crystal & space group & case & theory & remark & result & measured \\
\hline
Fe$_4$LaSb$_{12}$ & No. 204 & - & PBE & - & ρ 7.783 g cm⁻³; nearest-neighbor distance averaged over all atoms 2.609 Å; a-axis lattice constant 9.197 Å; average Sb-site bond length (4 nearest neighbors) 2.786 Å & a = 9.148 Å (polycrystal, powder X-ray diffraction) \\
Mo2SeTe3 & P3m1 & +0.5% biaxial strain in the (0001) plane & HSE06 & - & theoretical bandgap 1.01 eV & - \\
FeTa2VO8 & Imm2 & - & PBE+U & - & a-axis lattice constant 6.690 Å; length of lattice vector b 6.695 Å; cell length c 6.158 Å & - \\
NiLi$_8$O$_5$F & No. 173 & - & PBE+U & - & magnetic moment per atom 0.00 Bohr magnetons per atom & - \\
Sn$_2$PbAu$_2$Mg & No. 160 & - & LDA & - & electronic DOS in a window of about ±0.2 eV centered on the Fermi energy 0.409 states/eV per atom & - \\
InAl & No. 166 & - & r2SCAN & - & V/N 21.3 Å3/atom & - \\
Co4TlGaO7 & P63/mmc & - & PBE+U & - & highest spin magnetic moment among all atomic sites 2.690 μB & - \\
Ta3Ge5 & P4/mmm & - & r2SCAN & - & electronic DOS in a window of about ±0.2 eV centered on the Fermi energy 0.714 states/eV per atom & - \\
TaN (tantalum nitride) & No. 109 & -2% biaxial strain in the (001) plane & AM05 & - & theoretical E$_g$ (direct) 1.024 eV & - \\
Cu2InAlO4 & P-3m1 & +2% biaxial strain in the (10-10) plane & r2SCAN+D3(BJ) & - & V/N 11.9 Å3/atom & - \\
ReO3-type tungsten trioxide & - & -4.5% uniaxial strain along [001] & PBE & without LO-TO splitting & highest optical phonon frequency at Γ 751 cm-1 & - \\
BaC$_2$ (barium carbide) & No. 15 & - & PET-OMAD-S (machine-learned potential) & - & V/N 22.7 Å3/atom & - \\
SnPb$_3$S$_4$ & No. 123 & +0.8% biaxial strain in the (110) plane & LAK & - & elastic strain energy 1.424 meV/atom; avg. in-plane stress (+ = tension) 1.016 GPa & - \\
HSbTe$_3$ & No. 148 & - & WC & - & electronic DOS in a window of about ±0.2 eV centered on the Fermi energy 0.484 states/eV per atom & - \\
kesterite-type CZTSe & - & +2% biaxial strain in the (001) plane, other dimensions held & PBEsol & - & theoretical bandgap 0.00 eV & unstrained Cu2ZnSnSe4 (tetragonal (kesterite or stannite), I-4): band gap 0.93 eV (300 K, spectroscopic ellipsometry) \\
Hf3Ti5N8 & Pmmm & +0.8% uniaxial strain along [100] & PBE & - & V/N 10.6 Å3/atom & - \\
GeSi$_3$O$_8$ & No. 5 & +1.6% uniaxial strain along [010] & r2SCAN & - & V/N 14.6 Å3/atom & - \\
NbTa$_2$AsO$_{10}$ & No. 38 & - & HSE06@PBE & - & theoretical E$_g$ (direct) 5.063 eV & - \\
NiCu3Al4 & Pmmm & +3.6% uniaxial strain along [100], other dimensions held & PBEsol & - & uniaxial stress (tension positive) 5.447 GPa & - \\
SnSi$_3$O$_8$ & No. 71 & +3% biaxial strain in the (010) plane & r2SCAN+D3(BJ)-ATM & - & theoretical bandgap 3.83 eV & - \\
Cs$_{4}$ZnCl$_{6}$ & Im-3m & -3% uniaxial strain along [001] & PBEsol & - & V/N 39.6 Å3/atom & - \\
Co$_2$PdPtSi$_4$ & No. 6 & -2% uniaxial strain along [010] & PBE & - & D(E$_F$) 0.292 states/eV per atom; elastic strain energy 1.962 meV/atom; uniaxial stress (tension positive) -1.934 GPa & - \\
AlGa$_3$P$_4$ & No. 156 & -2% uniaxial strain along [0001] & rSCAN & - & V/N 20.3 Å3/atom & - \\
AgCrO2 & C2/m & - & PBEsol & - & minimum first-shell distance around Cr 1.972 Å; largest Cr–ligand distance in the first coordination shell 1.973 Å & - \\
ScNi & No. 221 & +1.5% biaxial strain in the (001) plane & r2SCAN & - & theoretical bandgap 0.00 eV & - \\
NiPt$_2$Co & No. 47 & - & PBEsol & - & V/N 12.9 Å3/atom & - \\
Al7As4Sb3 & R3m & - & LDA & - & theoretical E$_g$ (direct) 0.738 eV & - \\
HfAl$_2$CaO$_6$ & No. 121 & - & PBEsol & - & V/N 9.7 Å3/atom & - \\
Au$_5$As & No. 155 & - & SevenNet-l3i5 (machine-learned potential) & - & lowest ω$_{opt}$(Γ) (< 0 if imaginary) -55.84 cm-1 & - \\
ferroelectric LiNbO3 & R3c & - & r2SCAN & doubtful: it includes the strain energy of another functional's geometry & formation enthalpy -2.72 eV per atom & formation enthalpy -1338 kJ/mol \\
GeSi$_2$N$_4$ & No. 11 & - & PET-OMAD-S (machine-learned potential) & - & formation enthalpy -0.90 eV per atom & - \\
Zr$_2$Eu$_2$BaS$_7$ & No. 139 & - & PBE+U & - & a-axis lattice constant 5.003 Å; cell length c 24.81 Å & - \\